Compound	Symmetry	Functional	Enthalpy of formation [eV atom⁻¹]	lab value
CaCu5-type ThNi5	-	r2SCAN	-0.36	formation enthalpy -209 kJ/mol (give or take 0.02, by direct synthesis calorimetry)
Pb3TiO4	Pm, no. 6	r2SCAN+U+rVV10	-1.90	-
Li2Fe3ScTe6	P-31m, no. 162	r2SCAN	-0.55	-
CuGaO3	P2_1/m, no. 11	r2SCAN	-1.24	-
V2Cr2C3	R-3m, no. 166	r2SCAN	-0.31	-
Sc(AsF6)F2	P2_1/c, no. 14	r2SCAN+rVV10	-3.06	-
Ti3Al2O	P4132	r2SCAN	-1.28	-
TiIn2Ge	P21/c	r2SCAN	-0.30	-
Rb2Li8Ca7B54F8	P4mm	r2SCAN+rVV10	-0.93	-
Li3AlSiO4(CO3)	P-1, no. 2	HSE06	-2.43	-
Cu2Mo2S5	P-1, no. 2	r2SCAN+rVV10	-0.70	-
Li2CoP4O12	Pbcn, no. 60	HSE06	-2.26	-
CsAuHg	P2_1/c, no. 14	r2SCAN	-0.29	-
Zn2SnO3(CO3)	P21/m	r2SCAN+rVV10	-1.67	-
NbRuIn2Sn3	Fmm2	r2SCAN	-0.10	-
Mo3Al4B2	C2/m, no. 12	r2SCAN	-0.38	-
ScSi	Amm2, no. 38	r2SCAN	-0.73	-
NbNi3P3	P2_1/m, no. 11	r2SCAN+rVV10	-0.52	-
InAsSe3	C2/m, no. 12	r2SCAN+rVV10	-0.40	-
CsKNaSb	P-3m1	HSEsol	-0.50	-
Y5N4	P2_1, no. 4	r2SCAN	-1.73	-
ScGe3N5	P2_1/m, no. 11	r2SCAN	-0.55	-
ordered BeTe0.75Se0.25	P-4m2, no. 115	r2SCAN	-0.56	-
Ba2CuInS4	Pna2_1, no. 33	r2SCAN	-1.54	-